crystal & space group & system & theory & result & measured \\
\hline
cubic titanium trialuminide & - & Si atom occupying an Al lattice site (Si$_\text{Al}$), 1/48 substitution & r²SCAN & cell length a 3.952 Å; ⟨d$_{NN}$⟩ (dopant site, 12-fold coordination) 2.773 Å; per-atom volume change ΔV/V$_0$ -0.298 % & - \\
orthorhombic RbAg$_2$Cl$_3$ & No. 71 & - & HSE06 & cell length a 4.302 Å; unit cell dimension b 5.647 Å; c-axis lattice parameter 13.72 Å; density ρ 4.060 g/cm3; mean nearest-neighbour (NN) spacing 2.761 Å; shortest nearest-neighbor distance 2.595 Å & - \\
cristobalite-type germanium dioxide & No. 92 & Sc atom occupying a Ge lattice site (Sc$_\text{Ge}$), 1/8 substitution & r²SCAN & cell length a 5.198 Å; c-axis lattice parameter 7.063 Å; ⟨d$_{NN}$⟩ (dopant site, 4-fold coordination) 1.960 Å; per-atom volume change ΔV/V$_0$ 7.711 % & - \\
monoclinic Pt$_5$PdTe$_{12}$ & No. 12 & - & r²SCAN+D3(BJ) & cell length a 6.916 Å; unit cell dimension b 11.98 Å; c-axis lattice parameter 11.50 Å & - \\
MnIr$_2$Al$_4$ & - & (0001) slab, roughly 13 angstroms thick, using the ordered phase's crystallographic axes & PBEsol & cell length a 4.212 Å; mean nearest-neighbour (NN) spacing 2.500 Å; thickness excluding van der Waals radii 11.68 Å & - \\
tetragonal CsLiCdTe$_2$ & No. 119 & - & HSE06 & cell length a 4.667 Å; c-axis lattice parameter 15.88 Å; density ρ 4.874 g/cm3; mean nearest-neighbour (NN) spacing 3.096 Å; shortest nearest-neighbor distance 2.863 Å & - \\
double perovskite Cs$_2$NaYbCl$_6$ & - & Br atom occupying a Cl lattice site (Br$_\text{Cl}$), 1/24 substitution & PBEsol & cell length a 10.61 Å; ⟨d$_{NN}$⟩ (dopant site, 2-fold coordination) 2.744 Å; per-atom volume change ΔV/V$_0$ 0.768 % & - \\
Au & Fm-3m & Li substituting for Au, 1 in 27 & r²SCAN & cell length a 4.111 Å; ⟨d$_{NN}$⟩ (dopant site, 12-fold coordination) 2.865 Å; per-atom volume change ΔV/V$_0$ -0.867 % & - \\
Fe2Pt3Al & Cmmm & - & PBEsol & cell length a 3.882 Å; unit cell dimension b 11.67 Å; c-axis lattice parameter 7.245 Å; density ρ 14.66 g/cm3; mean nearest-neighbour (NN) spacing 2.628 Å; shortest nearest-neighbor distance 2.619 Å & - \\
α-PbO2-type SnO2 & Pbcn & Mo substituting for Sn, 1 in 8 & HSE06 & cell length a 4.707 Å; unit cell dimension b 5.713 Å; c-axis lattice parameter 5.242 Å; ⟨d$_{NN}$⟩ (dopant site, 6-fold coordination) 2.029 Å; per-atom volume change ΔV/V$_0$ -0.409 % & - \\
orthorhombic Pd$_3$Bi & No. 51 & - & r²SCAN & cell length a 9.477 Å; unit cell dimension b 5.800 Å; c-axis lattice parameter 5.028 Å & a = 9.393, b = 5.752, c = 4.954 Å (cell quoted from ICSD entry 58839, on the paper's own axes) \\
rhombohedral Sr$_2$AgO$_2$Br & No. 166 & Pb atom occupying an Ag lattice site (Pb$_\text{Ag}$), 1/4 substitution & r²SCAN & cell length a 4.021 Å; c-axis lattice parameter 30.14 Å; ⟨d$_{NN}$⟩ (dopant site, 2-fold coordination) 2.258 Å; per-atom volume change ΔV/V$_0$ 1.141 % & - \\